B20 MnSi; DFT-PBE; density of electronic states g(E) within roughly 0.2 eV on either side of the Fermi level: 0.618 states/eV per atom; spin polarisation in the vicinity of the Fermi level: -51.88 %; largest local spin magnetic moment μ_spin: 0.995 μ_B [measured: ordered moment = 0.4 μB (cubic B20, for Mn, 0 K)]
lanthanum manganese arsenide (LaMnAs) (space group P4/nmm, tetragonal), (100) facet, 8.0 Å slab; r²SCAN+rVV10; density of electronic states g(E) within roughly 0.2 eV on either side of the Fermi level: 0.770 states/eV per atom; spin polarisation in the vicinity of the Fermi level: -24.15 %; largest local spin magnetic moment μ_spin: 2.639 μ_B